DFT results

At the DFT (r2SCAN) level, Li2Pd4BiAsO8 (P4mm) (remark: doubtful: it includes the strain energy of another functional's geometry) shows an alloy formation enthalpy from the P4/nmm parent compounds LiPd2BiO4 and LiPd2AsO4 of -1.033 meV per atom.
At the DFT-PBEsol level, a freestanding sheet of MgFeClI2Br shows a magnetic moment of 0.7 μB per atom.
At the r²SCAN+rVV10 level, a freestanding sheet of BiSbTe3 (R3m) (2L) shows an effective mass of electrons of 0.11 m_0.
At the MACE-MPA-0 (machine-learned potential) level, a neutral Si self-interstitial (Si_i) in GeSi4 (R3m) (30-atom host supercell, Ge-rich regime) shows a formation energy of 2.8 eV.
According to DFT (LDA), a neutral W monovacancy (VW) in MoWO6 (P4mm) (32-atom supercell, referenced to the pure elements) (remark: doubtful: it includes the strain energy of another functional's geometry) has a formation energy of 18.7 eV.
At the DFT-PBE level, Sn2GeSi9 (P31m) (remark: doubtful: the gap is so narrow that the bands may be inverted) shows an effective mass of electrons of 0.30 m_0.
According to RPBE, a neutral Si-on-Pt antisite defect (SiPt) in ZrPtSi (Pnma) (24-atom supercell, referenced to the pure elements) (remark: doubtful: it includes the strain energy of another functional's geometry) has a formation energy of 2.1 eV.
At the PBE0@PBE level, a (110)-oriented Mg2CdO3 surface (I4/mmm) (6.7 Å thin film) shows a theoretical lowest direct band-gap energy E_dir of 4.487 eV.
According to DFT-PBEsol, a (11-20)-oriented KMgAs surface (P63mc) (4.5 Å thin film) has an ionization potential (IP) of 3.0 eV.
At the DFT-PBE level, a (110)-oriented LiFe2ZnAs2 surface (Pmma) (3.8 Å thin film) (remark: doubtful: it includes the strain energy of another functional's geometry) shows a surface energy γ of 1.1 J/m^2.
At the DFT-PBE level, ilmenite-type nickel(II) titanate shows an a of 5.063 Å, a lattice constant c of 13.82 Å, a mass per unit volume of 5.020 g/cm³, a ⟨dNN⟩ of 1.915 Å and a shortest interatomic contact of 1.881 Å. Experiment gives NiTiO3 (R-3) a = 5.03, c = 13.784 Å (295 K, powder X-ray diffraction) and a density of 5.08 g/cm³.
According to DFT-PBEsol, B substituting for C (site 1 of 3) in Ge2Si3C3Sn2 (P3m1) (1 in 9) has a density of electronic states g(E) within roughly 0.4 eV on either side of the Fermi level of 0.072 states/eV per atom.
According to DFT (LDA), the (10-10) face of MnSe (manganese selenide) (P63/mmc) (13.1 Å thin film) (remark: not the ground state; doubtful: it includes the strain energy of another functional's geometry) has a surface energy γ of 0.8 J/m^2.
At the SevenNet-l3i5 (machine-learned potential) level, a neutral C vacancy (site 2 of 3) in Ti2Mo2C3 (R3m) (28-atom cell, from the pure elements) shows a formation energy of 1.2 eV.
According to PBEsol+D3, a (110)-oriented beta-gallium nitride surface (7.9 Å thin film) (remark: doubtful: it includes the strain energy of another functional's geometry) has a surface energy γ of 2.3 J/m^2.
At the SevenNet-0 (machine-learned potential) level, the (010) face of LaYO3 (lanthanum yttrium oxide) (P21/m) (3.8 Å thin film) shows a surface energy γ of 0.9 J/m^2.
At the DFT (LDA) level, neutral B in an interstitial position (B_i) in CoNi3Si8 (Pmmm) (24-atom simulation cell) shows a largest host-atom relaxation distance of 0.413 Å.
According to HSEsol, a sheet of ZrSnS4 (P2/m) (1 layer) has an ionization potential (IP) of 7.2 eV.
At the PBE0+D3(BJ)-ATM level, a film with its surfaces parallel to the (110) planes of CsCl (cesium chloride) (approximately 14 Å thick, with Br on the outermost Cl sites) shows a theoretical VBM–CBM gap of 5.8 eV.
According to DFT (r2SCAN), Ag substituting for Na in ilmenite NaBiO3 (R-3) (1 in 6) has an a of 5.612 Å, a lattice constant c of 15.84 Å, an average nearest-neighbor distance at the 6-coordinate dopant site of 2.458 Å and a ΔV_atom/V_atom of 0.593 %.
According to SevenNet-0 (machine-learned potential), a neutral S monovacancy (VS) in a sheet of Al2SeS (36-atom supercell, referenced to the pure elements) has a formation energy of 2.6 eV.
At the DFT-PBE level, CoNb3S6 (P6322) shows a theoretical VBM–CBM gap of 0.0 eV. Measurements on CoNb3S6 (P6322) find a band gap of 0 eV (metallic, no gap).
At the SevenNet-0 (machine-learned potential) level, a neutral Si monovacancy (VSi) in W2CSi (P63/mmc) (32-atom supercell, referenced to the pure elements) (remark: doubtful: it relaxed to a cell whose proportions differ from the given one's by over 8%) shows a formation energy of 2.2 eV.
At the DFT-PBE level, the (010) face of Ta2O5 (tantala) (Pmmn) (6.5 Å thin film) shows an ionization potential (IP) of 5.6 eV.